Computed values

| compound | space group | case | experiment | functional | remark | result |
|---|---|---|---|---|---|---|
| Ga₄ISe₂S | Cm, monoclinic | - | - | PW91 | - | N(E) within ~0.2 eV of EF 0.417 states/eV per atom |
| BiHg₂Br | R-3m, rhombohedral | at p = 6 GPa | - | DFT-r2SCAN | - | N(E) within ~0.2 eV of EF 0.405 states/eV per atom; mean magnitude of the group velocity on the Fermi surface 7.124 10⁵ m/s |
| Sn₃Co₂Fe | Cmmm, orthorhombic | uniaxial strain ∥ [100]: -1% | - | DFT-PBE | - | N(E) within ~0.2 eV of EF 0.979 states/eV per atom; spin polarisation of the electronic states near the Fermi level -59.83 %; largest on-site spin moment 1.410 μB |
| TiCrN₂ | P4/mmm, tetragonal | - | - | DFT-r2SCAN | - | N(E) within ~0.2 eV of EF 0.308 states/eV per atom; mean magnitude of the group velocity on the Fermi surface 6.002 10⁵ m/s; spin polarisation of the electronic states near the Fermi level -16.60 %; largest on-site spin moment 2.678 μB |
| AlB₃N₂As₂ | Pmm2, orthorhombic | with the lattice vectors of AlB₃N₂P₂ | - | DFT-PBEsol | doubtful: this method may have relaxed the cell to another structure than the given one | N(E) within ~0.2 eV of EF 0.291 states/eV per atom |
| Al₂PtCo | P4/mmm, tetragonal | - | - | LAK | - | N(E) within ~0.2 eV of EF 0.293 states/eV per atom; mean magnitude of the group velocity on the Fermi surface 7.656 10⁵ m/s; spin polarisation of the electronic states near the Fermi level 10.54 %; largest on-site spin moment 1.151 μB |
| AlRu₂W | Fm-3m, cubic | - | - | DFT-PBEsol | - | N(E) within ~0.2 eV of EF 0.975 states/eV per atom; mean magnitude of the group velocity on the Fermi surface 2.566 10⁵ m/s; Voigt–Reuss–Hill shear modulus 57.70 GPa; aggregate Young's modulus Y (VRH) 162.0 GPa; single-crystal elastic constant C11 300.3 GPa; single-crystal elastic constant C12 269.4 GPa |
| Ni2AgAl | Fm-3m | on the lattice of Ni2GaAl | - | MS2 | - | N(E) within ~0.2 eV of EF 0.546 states/eV per atom; mean magnitude of the group velocity on the Fermi surface 5.273 10⁵ m/s; largest on-site spin moment 0.001 μB |
| NiPdGe | P3m1, trigonal | (0001) plane strained biaxially by -1.6% | - | DFT-PBEsol | doubtful: it relaxed to a cell whose proportions differ from the given one's by over 8% | N(E) within ~0.2 eV of EF 0.511 states/eV per atom; strain energy per atom 0.683 meV per atom; direction-averaged in-plane stress σip (positive for tension) -1.168 GPa |
| InAg₂ | P6₃/mmc, hexagonal | at p = 10 GPa | - | DFT-PBE | - | N(E) within ~0.2 eV of EF 0.210 states/eV per atom |
| AgLi₃ | Fm-3m, cubic | +2.4% (001) biaxial strain, out-of-plane dimension fixed | - | DFT (LDA) | - | N(E) within ~0.2 eV of EF 0.381 states/eV per atom; mean magnitude of the group velocity on the Fermi surface 7.403 10⁵ m/s |
| MoCoBa₂O₆ | Fm-3m, cubic | (001) plane strained biaxially by +2% | unstrained MoCoBa2O6 (Fm-3m): ordered moment 2 μB (for Co, 4 K, neutron diffraction) | DFT (LDA) | - | N(E) within ~0.2 eV of EF 0.436 states/eV per atom; spin polarisation of the electronic states near the Fermi level -97.63 %; largest on-site spin moment 2.544 μB |
| RuCePO | P4/nmm, tetragonal | at p = 15 GPa | - | DFT-PBE | doubtful: the average over energy may be far from the value at the Fermi level itself, and can even change the other way | N(E) within ~0.2 eV of EF 0.673 states/eV per atom |
| Hf3TiB4 | Cmmm | - | - | DFT-r2SCAN | - | N(E) within ~0.2 eV of EF 0.490 states/eV per atom |
| CdCa₂Sb | Amm2, orthorhombic | - | - | LAK | - | N(E) within ~0.2 eV of EF 0.220 states/eV per atom; mean magnitude of the group velocity on the Fermi surface 5.638 10⁵ m/s |
| InZnNiSb | P3m1, trigonal | (0001) plane strained biaxially by +1% | - | WC | - | N(E) within ~0.2 eV of EF 0.400 states/eV per atom; mean magnitude of the group velocity on the Fermi surface 7.591 10⁵ m/s |
| cesium trichlorocobaltate(II) (CsCoCl₃) | P6₃/mmc, hexagonal | at p = 1 GPa | - | DFT-PBE | doubtful: the average over energy may be far from the value at the Fermi level itself, and can even change the other way | N(E) within ~0.2 eV of EF 0.750 states/eV per atom |
| NbWS2Te2 | - | sheet | - | DFT-r2SCAN | - | N(E) within ~0.2 eV of EF 0.564 states/eV per atom |
| AlB2-type zirconium boride | - | (0001) plane strained biaxially by -2.4% | - | DFT-PBEsol | - | N(E) within ~0.2 eV of EF 0.097 states/eV per atom |
| AgTe₃ | Im-3m, cubic | - | - | DFT-PBE | doubtful | N(E) within ~0.2 eV of EF 0.409 states/eV per atom; mean magnitude of the group velocity on the Fermi surface 8.157 10⁵ m/s |
| Ba4Bi2PN | Amm2 | - | - | DFT-r2SCAN | doubtful | N(E) within ~0.2 eV of EF 0.425 states/eV per atom |
| ReSnSe₄ | P-6m2, hexagonal | +1.2% shear, axes [11-20] and [1-100] | - | r2SCAN+rVV10 | - | N(E) within ~0.2 eV of EF 0.451 states/eV per atom |
| FeNi2TeO6 | R3 | +2% biaxial strain in the (0001) plane | - | DFT-PBE | not the ground state; doubtful | N(E) within ~0.2 eV of EF 0.239 states/eV per atom; spin polarisation of the electronic states near the Fermi level -89.94 %; largest on-site spin moment 3.835 μB; strain energy per atom 7.529 meV per atom |
| Ti₂PdMnO₆ | R3, rhombohedral | - | - | DFT-PBEsol | doubtful | N(E) within ~0.2 eV of EF 0.249 states/eV per atom; spin polarisation of the electronic states near the Fermi level 97.32 % |
| Ni₃FeMn₂ | Pmmm, orthorhombic | +6.75% shear, axes [010] and [100] | - | RPBE | - | N(E) within ~0.2 eV of EF 0.748 states/eV per atom; spin polarisation of the electronic states near the Fermi level -35.61 %; largest on-site spin moment 3.298 μB |
| TlCe₃ | Pm-3m, cubic | (001) plane strained biaxially by +1% | - | DFT-PBEsol | - | N(E) within ~0.2 eV of EF 3.313 states/eV per atom; mean magnitude of the group velocity on the Fermi surface 1.225 10⁵ m/s; spin polarisation of the electronic states near the Fermi level 38.81 %; largest on-site spin moment 0.671 μB; strain energy per atom 0.678 meV per atom; direction-averaged in-plane stress σip (positive for tension) 0.629 GPa |
| NbSSe | - | free-standing 2D crystal | - | GFN1-xTB (tight binding) | - | N(E) within ~0.2 eV of EF 1.535 states/eV per atom; average in-plane Young's modulus of the sheet 37.85 N/m |
| rutile niobium(IV) oxide | - | - | - | DFT (LDA) | - | N(E) within ~0.2 eV of EF 0.502 states/eV per atom |
| Ag3Sb | Pmm2 | +1% uniaxial strain along [001] | - | DFT (LDA) | - | N(E) within ~0.2 eV of EF 0.292 states/eV per atom; mean magnitude of the group velocity on the Fermi surface 9.200 10⁵ m/s |
| ZrHf | P-6m2, hexagonal | - | - | DFT-PBE | - | N(E) within ~0.2 eV of EF 0.892 states/eV per atom; mean magnitude of the group velocity on the Fermi surface 3.323 10⁵ m/s |
| Co₄NbTi | F-43m, cubic | (001) plane strained biaxially by -1.5% | - | DFT-PBE | - | N(E) within ~0.2 eV of EF 1.472 states/eV per atom; spin polarisation of the electronic states near the Fermi level -7.56 %; largest on-site spin moment 0.341 μB; strain energy per atom 6.580 meV per atom; direction-averaged in-plane stress σip (positive for tension) -5.668 GPa |
| InCuKS₃ | Imm2, orthorhombic | - | - | TPSS | - | N(E) within ~0.2 eV of EF 0.331 states/eV per atom |